H-phase Ti$_2$AlN (under uniaxial strain of +1% in the [1-100] direction) was studied in LDA, where its V/N equals 13 A^3/atom.
ordered Sc$_{0.5}$In$_{0.25}$Al$_{0.25}$N in R-3m was studied in optB86b-vdW, where its V/N equals 11 A^3/atom.
YMn2Ga2 in I4/mmm was studied in r²SCAN (remark: not the ground state), where its V/N equals 19 A^3/atom.
Within r2SCAN+SOC, InTiPt$_6$ in P4/mmm is found to have a V/N of 16 A^3/atom.
CuAlSiO$_4$ in Imma was studied in r²SCAN, where its V/N equals 9 A^3/atom.
Within r2SCAN+D3(BJ), NaSnAs in P6$_3$mc is found to have a V/N of 27 A^3/atom.
Within r²SCAN, Ta2Se3 in P21/m (-2.4% biaxial strain in the (100) plane) is found to have a V/N of 20 A^3/atom.
zincblende MgSe was studied in GGA-PBEsol, where its V/N equals 26 A^3/atom.
Ni2Si in P-62m was studied in r²SCAN, where its V/N equals 11 A^3/atom. Measurements on Ni2Si (P63/mmc) find a volume of 10.51 Å³/atom (diffraction).
thortveitite (Sc2Si2O7) in C2/m (-1.2% biaxial strain in the (001) plane) was studied in r²SCAN, where its V/N equals 11 A^3/atom. Experimentally, unstrained Sc2Si2O7 (C2/m) has a volume of 11.47 Å³/atom (diffraction).
Within HSE, Ga2STe2 in Imm2 is found to have a V/N of 29 A^3/atom.
Pb4SnTe5 in R-3m (-1% biaxial strain in the (0001) plane) was studied in r2SCAN+rVV10, where its V/N equals 33 A^3/atom.